Ge4SSe2Te [Pm, monoclinic], uniaxially strained by +0.5% along [010] by HSE06@PBE -> calculated energy gap 0.88 eV
Fe2Co3Ag3 [P4mm], +1.2% uniaxial strain along [100] by PBE -> calculated energy gap 0.00 eV
YScInN3 [P3m1] by GW (G0W0@PBE) -> calculated energy gap 1.98 eV
GeSi5C5Sn [R3, rhombohedral], +2% biaxial strain parallel to (0001), zero out-of-plane strain by PBEsol -> calculated energy gap 1.43 eV
Ni4Pt3Ge3Si [P3m1, trigonal] by r2SCAN+rVV10 -> calculated energy gap 0.00 eV
Sc2AlGaO6 [R3], +2.4% biaxial strain in the (0001) plane by HSE06 -> calculated energy gap 5.63 eV
LuAP [Imma, orthorhombic] by AM05 -> calculated energy gap 4.51 eV
Si2GeSn [Pmm2, orthorhombic] by PBE0 -> calculated energy gap 1.31 eV
Zn3Cd2Se2Te3 [Cm, monoclinic] by r2SCAN -> calculated energy gap 1.20 eV
ZnMgTe2 [P3m1, trigonal] by LDA -> calculated energy gap 1.27 eV
ZnTe [P6422] by HSE06@PBE -> calculated energy gap 1.28 eV; vs experiment: ZnTe (sphalerite, F-43m): band gap 2.2 eV
Heusler MnNi2Sn [Fm-3m], -2% uniaxial strain along [110] by PBEsol -> calculated energy gap 0.00 eV
pyrochlore bismuth stannate [Fd-3m, cubic] by optB88-vdW -> calculated energy gap 2.85 eV; vs experiment: Bi2Sn2O7 (phase not stated): optical gap 2.75 eV (Tauc plot, hydrothermal powder, UV-vis diffuse reflectance)
MoWSe2Te2 [P-6m2, hexagonal] by r2SCAN+rVV10 -> calculated energy gap 0.45 eV
MgB2SnO6 [R-3, rhombohedral] by PW91 -> calculated energy gap 3.63 eV
WHf3Se5Te3 [P3m1] by HSE06 -> calculated energy gap 0.00 eV
LaAgOS [I-4m2], on the lattice of ErAgOS by r2SCAN -> calculated energy gap 0.56 eV
rock-salt RbI [Fm-3m] by GW (G0W0@PBE) -> calculated energy gap 6.03 eV; vs experiment: band gap 6.15 eV (NaCl structure)
sodium arsenide [Fm-3m, cubic], uniaxially strained by -1.5% along [110] by HSE06@PBE -> calculated energy gap 0.86 eV
mercury telluride [P3_221, trigonal] by PBE -> calculated energy gap 0.36 eV; vs experiment: HgTe (F-43m): band gap 0.0 eV (300 K)
magnesium metasilicate [Imm2, orthorhombic] by PBEsol -> calculated energy gap 4.57 eV; vs experiment: MgSiO3 (enstatite, Pbca): band gap 8.8 eV (300 K, normal-incidence specular reflectance)
InLa2 [P6_3/mmc, hexagonal], ε_biax = +1% in the (0001) plane by PBE -> calculated energy gap 0.00 eV
InSc2N3 [P-3m1, trigonal], uniaxially strained by +1% along [0001] by r2SCAN+D3(BJ) -> calculated energy gap 1.35 eV
tetragonal BTO [P4mm, tetragonal] by PBEsol0 -> calculated energy gap 3.91 eV; vs experiment: band gap 3.05 eV (approximate value)
1T-hafnium diselenide by GW (G0W0@PBE) -> calculated energy gap 0.93 eV; vs experiment: band gap 1.13 eV (n-type)
Zn5CdO6 [Cm, monoclinic], ε_biax = -4.5% in the (010) plane by r2SCAN -> calculated energy gap 0.87 eV
CuNa2ClBr2 [P3m1, trigonal] by r2SCAN+rVV10 -> calculated energy gap 2.05 eV
2H-silicon carbide, +3% biaxial strain parallel to (0001), zero out-of-plane strain by TASK -> calculated energy gap 3.23 eV; vs experiment: unstrained SiC (2H, P63mc): band gap 3.2 eV
AlInP2 [P3m1, trigonal], ε_biax = +1% in the (0001) plane by HSE06@PBE -> calculated energy gap 1.95 eV; vs experiment: Al0.5In0.5P (alloy, F-43m): smallest direct gap 2.69 eV (film, 5 K)
α-quartz-type ferric phosphate [P3_121, trigonal] by PBE0 (remark: not the ground state) -> calculated energy gap 4.77 eV
InNi6As [P4/mmm, tetragonal], ε_biax = -1.2% in the (100) plane by WC -> calculated energy gap 0.00 eV
GeSb2Te4 [I-4m2], at 4 GPa by PBE -> calculated energy gap 0.00 eV